Computed values

We ran GGA-PBEsol on In₃Ga₂AlN₆ (No. 156) (uniaxial strain ε = -0.5% along [0001]) and found that its lattice constant a is 3.338 Å, its lattice constant c is 16.44 Å, its density is 6.230 g/cm³, its mean distance to the nearest neighbour is 2.001 Å, its shortest distance from N to its first shell of neighbours is 1.879 Å and its longest distance from N to its first shell of neighbours is 2.164 Å.

We ran r²SCAN on wolframite-type scandium tantalate (No. 13) (uniaxial strain ε = -1.5% along [001]) and found that its lattice constant a is 4.849 Å, its lattice constant b is 5.717 Å, its lattice constant c is 5.048 Å, its density is 6.882 g/cm³, its mean distance to the nearest neighbour is 1.953 Å and its shortest distance from O to its first shell of neighbours is 1.894 Å.

When BaPt₅ (No. 191) ((0001)-plane biaxial strain: -0.75%) is calculated with r²SCAN, the lattice constant a is 5.542 Å, the lattice constant c is 4.340 Å, the density is 16.01 g/cm³, the mean distance to the nearest neighbour is 2.780 Å, the shortest distance from Pt to its first shell of neighbours is 2.696 Å and the longest distance from Pt to its first shell of neighbours is 2.771 Å. When unstrained BaPt5 (CaCu5 type, P6/mmm) is measured, a = 5.505, c = 4.337 Å (X-ray powder diffraction) and the density is 16.21 g/cm³ (X-ray density, X-ray powder diffraction).

When NaMgAs (No. 129) ((001)-plane biaxial strain: +2.4%) is calculated with GGA-PBE, the lattice constant a is 4.525 Å, the lattice constant c is 7.066 Å, the density is 2.805 g/cm³, the mean distance to the nearest neighbour is 2.802 Å, the shortest distance from Mg to its first shell of neighbours is 2.720 Å and the longest distance from Mg to its first shell of neighbours is 2.720 Å. In the lab, unstrained NaMgAs (P4/nmm) shows a = 4.417, c = 7.13 Å (diffraction).